Computed values

- CoIrCl6 (space group F222): r²SCAN+rVV10 volume 27 Å³ per atom
- hexagonal Cu<sub>2</sub>TiSn (space group No. 194): r²SCAN volume 16 Å³ per atom
- tetragonal Ta<sub>2</sub>NbBi (space group No. 129): r²SCAN+rVV10 volume 21 Å³ per atom
- orthorhombic BiCd<sub>2</sub>O<sub>2</sub>(PO<sub>4</sub>) (space group No. 19): r²SCAN volume 14 Å³ per atom
- orthorhombic SrLu<sub>11</sub>Ir<sub>12</sub> (space group No. 65): r²SCAN volume 19 Å³ per atom
- NaYMgCl6 (space group R3): r²SCAN+rVV10 volume 26 Å³ per atom
- K2Hf3Se6 (space group C2/m): PBE volume 27 Å³ per atom
- SrGaGeH (space group P3m1): r²SCAN volume 19 Å³ per atom
- BaSnSi3O9 (space group P-6c2): r²SCAN volume 14 Å³ per atom [measured: volume = 13.77 Å³/atom (diffraction)]
- tetragonal ScPd<sub>2</sub>Si<sub>2</sub> (space group No. 139): r²SCAN volume 16 Å³ per atom
- cubic Sr<sub>2</sub>IrAu (space group No. 225): PBE volume 26 Å³ per atom
- Ba3Ca2ThSi3 (space group P4/nmm): PBE volume 33 Å³ per atom
- CaHPO4 (space group Cc): PBEsol volume 11 Å³ per atom [measured: CaHPO4 (P1): volume = 11.05 Å³/atom (diffraction)]
- monoclinic BaScF<sub>5</sub> (space group No. 12): r²SCAN volume 15 Å³ per atom
- orthorhombic PbSnS<sub>3</sub> (space group No. 62): r²SCAN+rVV10 volume 24 Å³ per atom
- monoclinic CuCr<sub>2</sub>O<sub>7</sub> (space group No. 15): r²SCAN+U volume 15 Å³ per atom
- orthorhombic LiSrBi (space group No. 62): HSE06+D3 volume 27 Å³ per atom
- tetragonal GdPd<sub>3</sub>P (space group No. 129): r²SCAN volume 18 Å³ per atom
- monoclinic Pb<sub>2</sub>Sn(PO<sub>4</sub>)<sub>2</sub> (space group No. 15): vdW-DF3-opt2 volume 14 Å³ per atom
- orthorhombic W<sub>2</sub>O<sub>5</sub>Cl<sub>2</sub> (space group No. 42): r²SCAN+D4 volume 18 Å³ per atom
- Sr2PtAg (space group Amm2): PBE volume 29 Å³ per atom
- Ac3Sn (space group Pm-3m): PBE volume 38 Å³ per atom
- orthorhombic RhZnSb (space group No. 62): PBEsol volume 18 Å³ per atom
- InAlS3 (space group C2/m): HSE06 volume 22 Å³ per atom
- Pb2O(SO4) (space group C2/m): r²SCAN volume 16 Å³ per atom [measured: volume = 15.39 Å³/atom (diffraction)]
- PtIn (space group P6/mmm): r²SCAN volume 21 Å³ per atom
- orthorhombic La<sub>2</sub>Ru<sub>2</sub>Al (space group No. 64): r²SCAN volume 22 Å³ per atom
- NpPd5Al2 (space group I4/mmm): r²SCAN volume 16 Å³ per atom
- cubic BaNiAs (space group No. 198): PBEsol volume 22 Å³ per atom
- cubic Ba<sub>2</sub>Pd (space group No. 225): r²SCAN+rVV10 volume 38 Å³ per atom
- rhombohedral Pb<sub>2</sub>HfGeO<sub>6</sub> (space group No. 146): r²SCAN+rVV10 volume 16 Å³ per atom
- Tl2PdF4 (space group P4/mmm): r²SCAN volume 21 Å³ per atom